Simulation summary

DFT-LDA predicts that tetragonal Ca2 O4 S2 Ti1 Zr1 in I4mm has an average volume per atom of 15.7 Å3/atom.
DFT (PBE) gives tetragonal O2 Pb1 Zn1 in P4mm (at 3 GPa) an average volume per atom of 15.8 Å3/atom.
Experiment gives Cd (P63/mmc) a volume of 21.59 Å³/atom (diffraction). PET-OMat-S (machine-learned potential) predicts that hcp elemental cadmium has an average volume per atom of 22.7 Å3/atom.
DFT (PBE) predicts that cubic Ca1 Fe1 O6 Pb1 Ta1 in F-43m has an average volume per atom of 12.9 Å3/atom.
AM05 gives trigonal ordered ZnS0.75Se0.25 in P3m1 (+1% biaxial strain in the (0001) plane) an average volume per atom of 20.8 Å3/atom.
PET-MAD-S 1.6 (machine-learned potential) gives trigonal Cd3 Se2 Te1 in P3m1 an average volume per atom of 30.9 Å3/atom.
GFN1-xTB (tight binding) predicts that NbW3Se8 in Pmm2 has an average volume per atom of 18.5 Å3/atom.
DFT (PBEsol) predicts that tetragonal Fe1 Mn1 Ni1 Pd1 in P4mm has an average volume per atom of 12.5 Å3/atom.
DFT (PBE) predicts that TiCoAl2 in P4/mmm has an average volume per atom of 13.9 Å3/atom.
DFT (PBEsol) predicts that tetragonal As2 Cu1 In3 Se2 in P-4m2 (+1.5% uniaxial strain along [110]) has an average volume per atom of 26.2 Å3/atom.
DFT (PBE) predicts that Ba2TiSnO6 in Pmm2 (at 12 GPa) has an average volume per atom of 13.0 Å3/atom.
In experiments on unstrained BiOBr (P4/nmm), the volume is 20.64 Å³/atom (diffraction). MACE-MPA-0+D3(BJ) (machine-learned potential) predicts that tetragonal bismuth(III) oxybromide in P4/nmm (+1.5% uniaxial strain along [100]) has an average volume per atom of 20.7 Å3/atom.
LAK predicts that orthorhombic Co1 Pt1 Ru1 Si6 in Imm2 (-0.75% biaxial strain in the (100) plane) has an average volume per atom of 14.2 Å3/atom.
DFT (PBE) gives tetragonal ordered Cs0.5Na0.5F in P4/mmm an average volume per atom of 22.9 Å3/atom.
GFN1-xTB (tight binding) gives orthorhombic Al3 As2 P1 in Imm2 (at 1.5 GPa) an average volume per atom of 21.1 Å3/atom.
r2SCAN meta-GGA gives tetragonal Cu2 O4 Pd1 in I4_1/a an average volume per atom of 10.4 Å3/atom.
Experimentally, CsPbF3 (Pm-3m) has a volume of 21.77 Å³/atom (diffraction). DFT (PBEsol) predicts that cubic CsPbF3 in Pm-3m has an average volume per atom of 22.4 Å3/atom.
DFT (PBEsol) gives monoclinic In1 Na5 S2 Se2 in P2_1 an average volume per atom of 24.5 Å3/atom.
DFT-LDA predicts that tetragonal Fe1 Mn1 in P4/mmm (remark: doubtful) has an average volume per atom of 9.9 Å3/atom.
In the lab, Ni (Fm-3m) shows a volume of 10.94 Å³/atom (293 K, diffraction). DFT (PBE) gives bcc nickel an average volume per atom of 10.9 Å3/atom.
PET-OMat-S (machine-learned potential) gives monoclinic Pb6 S2 Se3 Te1 in P2 an average volume per atom of 30.2 Å3/atom.
In the lab, unstrained IrTe2 (C2) shows a volume of 23.77 Å³/atom (100 K, diffraction). DFT (PBE) predicts that pyrite-type iridium ditelluride (+1.5% uniaxial strain along [111]) has an average volume per atom of 23.4 Å3/atom.
vdW-DF gives orthorhombic Cd1 S1 Se1 Sn1 in Amm2 (at 6 GPa) an average volume per atom of 23.8 Å3/atom.
DFT (PBEsol) gives orthorhombic O4 P1 Ta1 in Cmmm an average volume per atom of 9.4 Å3/atom.